Task: estimate the GGA-PBE result for a nanosheet of Bi₂MnTe₄ (+3% in-plane biaxial strain).
Answer: net magnetic moment 0.7 μB/atom

Task: estimate the revTPSS result for Pb2CoWS6 (space group Fm-3m) (at 8 GPa).
Answer: net magnetic moment 0.1 μB/atom

Task: estimate the GGA-PBEsol result for gamma′-trinickel aluminide (+2.4% [001] uniaxial strain).
Answer: net magnetic moment 0.2 μB/atom
In the lab, unstrained Ni3Al (Pm-3m) shows a net moment of 0.0563 μB/atom (at a low temperature).

Task: estimate the GGA-PBEsol result for PdPtNi₂ (space group C2/m) ((001) plane strained biaxially by -2%).
Answer: net magnetic moment 0.5 μB/atom

Task: estimate the GGA-PBE result for FeNi (space group C2/m) ((100) plane strained biaxially by -1.5%).
Answer: net magnetic moment 1.6 μB/atom
Measurements on unstrained Fe0.5Ni0.5 (alloy, Fm-3m) find a saturation moment per atom of 1.65 μB (magnetisation).

Task: estimate the GGA-PBE result for VO2 (space group Pmc21) (+4.5% biaxial strain in the (001) plane, other dimensions held) (remark: not the ground state).
Answer: net magnetic moment 0.0 μB/atom

Task: estimate the LDA+U result for Fe₂OF₃ (space group Cmcm) (+1% (001) biaxial strain, out-of-plane dimension fixed) (remark: not the ground state).
Answer: net magnetic moment 1.5 μB/atom

Q: What does rev-vdW-DF2 give for VMoSe₄ (space group P-6m2) (using the MoVS₄ cell parameters)?
A: The net magnetic moment is 0.1 μB/atom.

Q: What does GGA-PBE give for ReAg2Cl6 (space group R-3) (-2.4% biaxial strain in the (0001) plane)?
A: The net magnetic moment is 0.3 μB/atom.

Q: What does PBEsol+U give for InPt₄Gd (space group F-43m) ((001) plane strained biaxially by +1.5%)?
A: The net magnetic moment is 1.2 μB/atom.

Task: estimate the GGA-PBE result for CuPdCoFe (space group Pmmm).
Answer: net magnetic moment 1.2 μB/atom

Q: What does PBE+U give for ZnFe₂Rb₃F₉ (space group P6₃/mmc)?
A: The net magnetic moment is 0.5 μB/atom.

Q: What does GGA-PBE give for Cu₃NiPt₂ (space group P-3m1) ((0001) plane strained biaxially by +2%)?
A: The net magnetic moment is 0.2 μB/atom.

Q: What does GGA-PBE give for Ni₁₅Co₂FeY₆ (space group R3m)?
A: The net magnetic moment is 0.3 μB/atom.

Task: estimate the vdW-DF result for Ni₅Co₄Fe₂Mn (space group Pmmm).
Answer: net magnetic moment 1.4 μB/atom

Q: What does r2SCAN meta-GGA give for FeYSi₂O₇ (space group C2)?
A: The net magnetic moment is 0.0 μB/atom.

Q: What does GGA-PBE give for Mn₂PBr (space group Cm) (using the Mn₂PCl cell parameters)?
A: The net magnetic moment is 0.0 μB/atom.

Q: What does rSCAN give for a sheet of GeCrTe3 (+0.8% biaxial strain in its plane)?
A: The net magnetic moment is 0.6 μB/atom.

Q: What does GGA-PBE give for NiZr₅Sb₃ (space group P6₃/mcm)?
A: The net magnetic moment is 0.0 μB/atom.

Q: What does PBE+U give for FeCuLiF₄ (space group P4₁22)?
A: The net magnetic moment is 0.6 μB/atom.

Q: What does GGA-PBEsol give for SnCu₂O₄ (space group Pbam)?
A: The net magnetic moment is 0.3 μB/atom.

Q: What does GGA-PBEsol give for Ni₇Co₂Fe₂Mn (space group Amm2) ((001) plane strained biaxially by -2.4%)?
A: The net magnetic moment is 1.3 μB/atom.

Task: estimate the r2SCAN meta-GGA result for NiPd (space group R-3m).
Answer: net magnetic moment 0.6 μB/atom

Task: estimate the GGA-PBE result for cubic SrRuO3 (space group Pm-3m) (at 3 GPa) (remark: not the ground state).
Answer: net magnetic moment 0.4 μB/atom
Experimentally, SrRuO3 (Pnma) has a net moment of 0.324 μB/atom (roughly, extrapolated to 0 K, by SQUID magnetometry, on a single crystal).

Task: estimate the LAK result for Co₃Sr₂BaO₆ (space group C2).
Answer: net magnetic moment 0.8 μB/atom

Q: What does DFT-LDA give for V₂Sc₂GeSi (space group P4mm) (+2% [100] uniaxial strain)?
A: The net magnetic moment is 0.0 μB/atom.

Task: estimate the SCAN result for Cr₄Na₄PAs₃ (space group Pmm2).
Answer: net magnetic moment 0.9 μB/atom

Q: What does GGA-PBEsol give for V₃WO₈ (space group C2/m)?
A: The net magnetic moment is 0.4 μB/atom.

Q: What does GGA-PBEsol give for a nanosheet of vanadium(IV) sulfide (using the TaS₂ cell parameters)?
A: The net magnetic moment is 0.3 μB/atom.

Task: estimate the r2SCAN meta-GGA result for ferrous selenide (space group Fm-3m) (under 3 GPa pressure).
Answer: net magnetic moment 1.9 μB/atom

Task: estimate the DFT-LDA result for PdCoFe (space group I4mm).
Answer: net magnetic moment 1.6 μB/atom

Q: What does GGA-PBE give for PdMn₂Ru (space group P4/mmm)?
A: The net magnetic moment is 0.0 μB/atom.